Simulation summary

C4Ta5Ti3 (#156), -1.5% strain applied along the [0001] axis by DFT (PBEsol) → unit-cell edge length a 3.054 Å, lattice parameter c 19.31 Å, density ρ 11.67 g/cm3, average nearest-neighbour interatomic distance 2.271 Å, minimum distance from Ta to its nearest neighbors 2.135 Å, first-shell Ta bond distance (max.) 3.054 Å
molybdite (MoO3) by rVV10 → unit-cell edge length a 14.11 Å, b 3.716 Å, lattice parameter c 3.944 Å, density ρ 4.625 g/cm3, average nearest-neighbour interatomic distance 1.778 Å, shortest interatomic distance involving Mo 1.692 Å; vs measured: a = 13.856, b = 3.698, c = 3.962 Å (diffraction, on the paper's own axes), density = 4.69 g/cm³ (298 K)